At the PET-MAD-S 1.6 (machine-learned potential) level, the (1 1 0) monoclinic Pd5 Sn1 surface (#12) (10.8 Å thick) shows a surface energy of 1.63 J/m2. At the r2SCAN+D3(BJ) level, monoclinic Hf1 S1 Se1 Te4 Zr2 (#8) shows a density of 6.275 g/cm³, a mean distance to the nearest neighbour of 2.723 Å, a lattice constant a of 20.22 Å, a lattice constant b of 3.897 Å, a lattice constant c of 6.600 Å and a β of the conventional cell of 90.68 °. According to DFT (r2SCAN), the (0 1 0) orthorhombic Al5 Co2 Ni1 Ru2 surface (#38) (8.1 Å thick) has a net moment of 0.14 μB/atom. At the PBEsol+DMFT level, the (0 0 1) tetragonal C4 Mo1 Ti4 surface (#87) (6.5 Å thick) shows a calculated band gap of 0.00 eV. According to hybrid DFT (HSE06), the (110) surface of RbAlS2 (Ama2) (7.8 Å film) has an electron affinity of 2.43 eV. At the DFT (PBEsol) level, a $\mathrm{Sc_{Ta}}$ center (site 2 of 2) in tetragonal Ir5 Nb1 Ta4 (#123) (1 in every 16 substituted) shows a density of states within about 0.4 eV of the Fermi level of 0.770 states/eV per atom. According to DFT-LDA, the (001) surface of Sc2TaNbGe2 (P-4m2) (7.4 Å film) (remark: doubtful: it includes the strain energy of another functional's geometry) has a surface energy of 1.25 J/m2. At the hybrid DFT (HSE06) level, AlB2-type TbB$_{2}$ shows a net moment of 2.13 μB/atom. According to DFT (r2SCAN), the (0 0 1) monoclinic Pd5 S2 surface (#15) (5.3 Å thick) has a mean distance to the nearest neighbour of 2.291 Å, a distance between the film's outermost nuclei of 4.864 Å and a shortest distance between two atoms of 2.215 Å. According to r2SCAN+rVV10, orthorhombic As2 Ga5 Sb1 Se3 (#25) (remark: doubtful: it includes the strain energy of another functional's geometry) has an energy of mixing from Ga5As3Se3 and Ga5Sb3Se3 in the Pmm2 structure of 9.567 meV/atom. At the SCAN level, a neutral $\mathrm{H_{i}}$ center in B-Ta$_{2}$O$_{5}$ (supercell size: 28 atoms, chemical potential limit: Ta-rich) (remark: doubtful: it includes the strain energy of another functional's geometry) shows a defect formation energy of 1.08 eV. According to HISS, a sheet of orthorhombic S4 Sn1 W1 (#59) (2-layer-thick film) has a calculated band gap of 0.00 eV. At the hybrid DFT (HSE06) level, monoclinic Ge3 Hf1 N8 Si2 (#12) shows a calculated widest gap near the Fermi level of 2.410 eV and a calculated gap between filled and empty levels of 2.410 eV. At the DFT (r2SCAN) level, a neutral $\mathrm{Va_{Cd}}$ center (site 3 of 7) in rhombohedral Cd7 Se1 Te7 Zn1 (#160) (48 atoms/cell) shows a mean outward shift of the defect site's first shell of neighbours of -0.266 Å and a largest shift of a host atom of 0.288 Å. At the MS-PBEl level, Mg7CdSi4 (P-43m) shows an energy of formation of -0.10 eV/atom. According to DFT (r2SCAN), a neutral $\mathrm{Va_{Y}}$ center in rhombohedral Bi1 Mg2 O6 Y1 (#146) (40 atoms/cell) has a mean outward shift of the defect site's first shell of neighbours of 0.169 Å and a largest shift of a host atom of 0.238 Å. According to DFT (r2SCAN), a $\mathrm{Al_{Ga}}$ center in hexagonal Ga3 Zr5 (#193) (doped with 16.7% aluminum) has a lattice constant a of 8.119 Å, a lattice constant c of 5.744 Å, a mean distance from the doped site to its 11 nearest neighbours of 3.011 Å and a change in volume per atom of 0.516 %. According to DFT (r2SCAN), a $\mathrm{Pd_{Ni}}$ center in monoclinic Ge2 Ni1 Zr2 (#12) (1 in every 6 substituted) has a substitution energy of 0.05 eV. At the r2SCAN+D3(BJ)-ATM level, tetragonal O6 Ti1 Zr2 (#136) shows a volume of 11.9 Å³/atom. At the DFT (r2SCAN) level, hexagonal Au2 Cu1 Mg3 Y3 (#189) shows a lattice constant a of 7.598 Å, a lattice constant c of 3.997 Å, a density of 6.624 g/cm³, a mean distance to the nearest neighbour of 2.871 Å and a shortest distance between two atoms of 2.701 Å. At the hybrid DFT (HSE06) level, a (101) film of Cu1 In1 Sn1 (around 11 Å thick, {111} surface in the parent cubic setting) shows a calculated band gap of 0.00 eV. According to DFT (PBEsol), the (1 0 0) monoclinic Au3 Sn4 surface (#12) (11.3 Å thick) has a mean distance to the nearest neighbour of 2.767 Å, a distance between the film's outermost nuclei of 10.51 Å and a shortest distance between two atoms of 2.674 Å. At the hybrid DFT (HSE06) level, monoclinic Fe3 Ni1 Pd4 (#12) (remark: doubtful: it relaxed to a cell whose proportions differ from the given one's by over 8%) shows a density of states within about 0.4 eV of the Fermi level of 0.300 states/eV per atom, a spin polarisation near the Fermi level of -40.06 % and a largest spin moment on one atom of 3.653 μB. According to optB86b-vdW, Hf substituting for Sr in SrSiO3 (Pm-3m) (1 in 8) (remark: doubtful) has a net spin moment of the cell of 0.221 μB and a largest spin moment on one atom of 0.021 μB. At the HISS level, a neutral $\mathrm{Va_{In}}$ center in orthorhombic Cr1 Cu1 In1 S4 (#74) (28 atoms/cell) shows a net spin moment of the cell of 5 μB and a largest spin moment on one atom of 2.813 μB. According to DFT (r2SCAN), a neutral $\mathrm{F_{i}}$ center in monoclinic Br1 Cl1 H2 K4 (#10) (32 atoms/cell) has a net spin moment of the cell of 1 μB. At the PET-OMat-S (machine-learned potential) level, Nb4SnC2S (P-6m2) shows a lowest optical phonon at the zone centre (negative if imaginary) of 81.26 cm⁻¹. At the DFT (PBEsol) level, cubic Fe4 Sc1 Ta1 (#216) shows a density of states within about 0.4 eV of the Fermi level of 0.982 states/eV per atom, a spin polarisation near the Fermi level of -8.70 % and a largest spin moment on one atom of 1.698 μB. In the lab, Fe4 Sc1 Ta1 (alloy, P63/mmc) shows an ordered moment of 0.32 μB (for Fe, 1.5 K, neutron powder diffraction). At the GAM level, the (1 0 0) monoclinic C1 Ga2 Mn2 Sc2 surface (#12) (13.0 Å thick) (remark: doubtful: it includes the strain energy of another functional's geometry) shows a surface energy of 0.88 J/m2. At the hybrid DFT (HSE06) level, the (10$\bar{1}$0) trigonal Bi2 Li3 Tb1 surface (#164) (8.0 Å thick) shows a largest spin moment on one atom of 6.081 μB. According to DFT (r2SCAN), a (110) film of Ca1 Pt1 Zn3 (thickness ≈ 10 Å, indexed as {112} in the underlying tetragonal cell, Li substituted for the outermost Ca) has a density of states within about 0.2 eV of the Fermi level of 0.343 states/eV per atom. At the PET-OMat-S (machine-learned potential) level, the (1 0 0) trirutile-type NiSb$_{2}$O$_{6}$ surface (4.7 Å thick) shows a surface energy of 1.17 J/m2.